- TiFeNiGa [F$\bar{4}$3m]: WC (remark: not the ground state) computed band gap 0.00 eV
- CoPt [P4/nmm]: r2SCAN meta-GGA computed band gap 0.00 eV; vs measured: CoPt (P4/mmm): band gap = 0 eV (metallic, no gap)
- CdHgZn$_4$Se$_6$ [P3m1]: HSE06 hybrid DFT computed band gap 1.15 eV
- C3H3N3S3 [P-1], at 2 GPa: HSE06+D3(BJ) computed band gap 2.82 eV
- W$_2$CoRh [P1], P1 order with 50% unlike pairs: HSE06 hybrid DFT computed band gap 0.00 eV
- C$_{17}$Fe$_5$PdO$_{16}$ [P$\bar{1}$]: HISS computed band gap 2.69 eV
- SrRhH$_6$ [R$\bar{3}$m]: BEEF-vdW computed band gap 0.00 eV
- Hf$_3$CrSe$_8$ [P$\bar{3}$m1]: DFT-LDA computed band gap 0.00 eV
- Cu3PSe4 [Pmn21]: HSE06 hybrid DFT (remark: doubtful: the result may owe much to the strain of another method's geometry) computed band gap 1.13 eV; vs measured: band gap = 1.35 eV (optical band gap)
- TaPt3Se8 [C2/m]: r2SCAN+rVV10 computed band gap 0.00 eV
- InAl$_3$P$_2$SbAs [Cm], -1% biaxial strain in the (100) plane: r2SCAN meta-GGA computed band gap 1.28 eV
- Ti$_3$Ni$_3$PtSb$_4$ [Cm], on the lattice of Ti3Ni3PtBi4: GW (G0W0 from r2SCAN) computed band gap 0.76 eV